First-principles data

According to DFT-HSE06, Ca$_2$AuO$_2$Cl [R$\bar{3}$m, No. 166] has a formation energy of -2.2 eV per atom. According to DFT-r2SCAN, AuSnAs [C2] has a lattice constant a of 7.825 Å, a lattice constant b of 6.537 Å, a lattice constant c of 6.649 Å, a density of 8.583 g/cm³, a mean distance to the nearest neighbour of 2.555 Å and a β of the conventional cell of 117.3 °. At the DFT-HSE06 level, Ir3Zn4 [R-3m] shows a density of states within about 0.2 eV of the Fermi level of 0.430 states/eV per atom, a shear modulus (Hill average) of 49.48 GPa, a Young's modulus (Hill average) of 135.4 GPa, an elastic constant C11 of 264.3 GPa, an elastic constant C12 of 151.8 GPa and an elastic constant C13 of 113.5 GPa. According to DFT-PBEsol, Mn$_3$PtPdNi$_7$ [Fmmm, No. 69] has a volume of 12 Å³ per atom. At the DFT-HSE06 level, Ca$_2$Al$_3$Ga$_5$ [Amm2, No. 38] ((010)-plane biaxial strain: +2%) shows a density of states within about 0.2 eV of the Fermi level of 0.189 states/eV per atom. At the DFT-r2SCAN level, ScCuOS [R-3m] shows a lattice constant a of 3.633 Å, a lattice constant c of 28.69 Å, a density of 4.758 g/cm³ and a mean distance to the nearest neighbour of 2.207 Å. According to DFT-PBEsol, AlGaN$_2$ [P3m1, No. 156] (+2.4% uniaxial deformation along [11$\bar{2}$0]) has a hole mass (harmonic mean over directions) of 0.586 m_e, an energy relative to the unstrained cell of 5.420 meV/atom and a uniaxial stress, positive in tension of 6.627 GPa. Measurements on Rb2CaH4 (I4/mmm) find a = 4.507, c = 14.863 Å (diffraction). According to DFT-PBEsol, Rb$_2$CaH$_4$ [I4/mmm, No. 139] has a density of 2.487 g/cm³, a mean distance to the nearest neighbour of 2.419 Å, a lattice constant a of 4.438 Å, a lattice constant c of 14.58 Å and a mean distance from the Ca site to its 6 nearest neighbours of 2.240 Å.